Calculated properties

formula  space group  experimental value  method  calculated band-gap energy [eV]
Sc2Te3  R-3  -  GW (G0W0@r²SCAN)  1.4
rhombohedral zinc manganese fluoride ZnMnF$_{6}$  No. 148  -  HSE06  4.9
wolframite-type NiMoO4  P2/c  band gap 1.7 eV (polycrystal, 295 K, optical reflectance edge)  r²SCAN+U  2.5
trigonal intermetallic Ni$_{8}$Cu$_{6}$Zn  No. 164  -  r2SCAN  0.0